Computed values

According to r²SCAN+SOC, a neutral N interstitial in HfZr2N3 (space group P2/m) (24-atom cell, from the pure elements) (remark: doubtful: it includes the strain energy of another functional's geometry) has a formation energy of 2.41 eV.
According to DFT (LDA), a neutral tin vacancy (V_Sn) in SnGe5 (space group No. 156) (germanium-rich, 24 atoms/cell) (remark: doubtful: it includes the strain energy of another functional's geometry) has a formation energy of 2.53 eV.
At the PBE+D4 level, a (11-20)-oriented surface of CuPt-ordered In2PAs (space group No. 160) (film 6.3 angstroms in thickness) shows a CBM depth below vacuum of 4.53 eV.
Experiment gives Co (hcp, P63/mmc) a work function of 5.1 eV ((0001) face, 300 K, photoemission). At the rSCAN level, a (0001)-oriented surface of dhcp cobalt (film 13.9 angstroms in thickness) shows a work function Φ of 5.11 eV.
At the DFT (PBEsol) level, CSi3 (space group Cm) shows a theoretical density of 2.792 g/cm3, a nearest-neighbor distance averaged over all atoms of 2.041 Å and an avg. distance from C to its 4 NNs of 1.979 Å.
According to GFN1-xTB (tight binding), Ga2Al2As3P (space group No. 42) has a polycrystalline transverse sound velocity of 2.754 km s⁻¹ and an elastic Debye temperature θD of 324.1 K.
At the PBE+D3 level, a (010)-oriented surface of InAlN2 (space group No. 33) (film 16.6 angstroms in thickness) (remark: doubtful: it includes the strain energy of another functional's geometry) shows a γ_surf of 2.01 J m⁻².
At the DFT (LDA) level, a (001)-oriented surface of FeB-type hafnium monosilicide (film 5.2 angstroms in thickness) shows a γ_surf of 2.67 J m⁻².
According to PBE+D3(BJ), a neutral selenium vacancy (V_Se) in MoSSe (space group No. 187) (24-atom supercell, referenced to the pure elements) has a formation energy of 2.86 eV.
According to DFT (r2SCAN), a (11-20)-oriented surface of TiMoC2 (space group No. 166) (film 6.1 angstroms in thickness) has a γ_surf of 3.08 J m⁻².
According to DFT (r2SCAN), vacancy-ordered double perovskite cesium hexabromostannate has a cell volume per atom of 36.7 A^3/atom.
According to DFT (LDA), zinc-blende SiGe (space group F-43m) has a cell volume per atom of 20.9 A^3/atom.
At the PBE0@PBE level, a two-dimensional (2D) nanosheet of PbSnO2 (space group No. 99) (2L) shows a computed Eg (direct) of 2.772 eV.
At the DFT (PBE) level, a two-dimensional (2D) nanosheet of TaWS4 shows a N(E) within ~0.4 eV of EF of 0.403 states/eV per atom.
According to rSCAN, Si2GeN4 (space group No. 74) (remark: doubtful: it includes the strain energy of another functional's geometry) has a mixing energy relative to Ge3N4 and Si3N4 in the Fd-3m structure of 55.96 meV/atom.
According to r²SCAN+D3(BJ), a two-dimensional (2D) nanosheet of tolbachite (copper(II) chloride) (layer number N = 1) has a magnetic moment of 0.33 μB per atom.